Calculated properties

[r2SCAN] Zr₄Ag₅ (space group I4/mmm, No. 139): electrons outside the atoms per formula unit = 0.24
[r2SCAN+U] Tl₃CaNi₂F₉ (space group P-3m1, No. 164): mean Bader basin volume (Tl) = 25.3 Å³, mean Bader basin volume (Ca) = 11.1 Å³, mean Bader basin volume (Ni) = 8.7 Å³, mean Bader basin volume (F) = 13.1 Å³
[r2SCAN+rVV10] BiSb₂ (space group C2/m, No. 12): colour CIELAB (L*) = 79, colour CIELAB (a*) = 1, colour CIELAB (b*) = -3, colour CIELAB (C*) = 3
[r2SCAN] Ca₃PtGa₃Ge₂ (space group P-62m, No. 189): states at the Fermi level per eV per atom of its element (Ca 3d) = 0.18, states at the Fermi level per eV per atom of its element (Pt 5d) = 0.093, states at the Fermi level per eV per atom of its element (Ga 4s) = 0.046, states at the Fermi level per eV per atom of its element (Ga 4p) = 0.25, states at the Fermi level per eV per atom of its element (Ge 4s) = 0.007, states at the Fermi level per eV per atom of its element (Ge 4p) = 0.32
[r2SCAN+rVV10] C₅H₈O₄ (space group C2/c, No. 15): volume = 8 Å³ per atom [measured: volume 8.69 Å³/atom (130 K, diffraction)]
[r2SCAN] YIrSn (space group P-62m, No. 189): electrons per atom (filled shells, Y 4d) = 2.1, band centre from the Fermi level (filled shells, Y 4d) = -2.57 eV, electrons per atom (filled shells, Ir 5d) = 8.2, band centre from the Fermi level (filled shells, Ir 5d) = -2.44 eV, electrons per atom (filled shells, Sn 5s) = 1.3, band centre from the Fermi level (filled shells, Sn 5s) = -7.91 eV
[r2SCAN] MnRhZn (space group Cm, No. 8): bulk modulus = 149 GPa
[r2SCAN+rVV10] TiSiTe₃ (space group R-3, No. 148): hole mass (in the ab plane) = 1.9 m_e, hole mass (along c) = 25 m_e
[r2SCAN] Mn₈Ga₄CN₃ (space group P-3m1, No. 164): field gradient Vzz (C) = 0.44 ×10²¹ V/m², field gradient's asymmetry (C) = 0.52
[r2SCAN with spin–orbit coupling] Rb₄B₉S₉ (space group P-1, No. 2): valence spin splitting = 0.00 meV, valence spin splitting coefficient α = 0.00 eV Å, conduction spin splitting = 0.00 meV, conduction spin splitting coefficient α = 0.00 eV Å
[r2SCAN with spin–orbit coupling] Li₂ThCl₈ (space group C2/m, No. 12): valence spin splitting = 0.00 meV, valence spin splitting coefficient α = 0.00 eV Å, conduction spin splitting = 0.00 meV, conduction spin splitting coefficient α = 0.00 eV Å
[r2SCAN+U] Rb₃Y₃PuO₈ (space group R-3m, No. 166): magnetisation = 0.17 T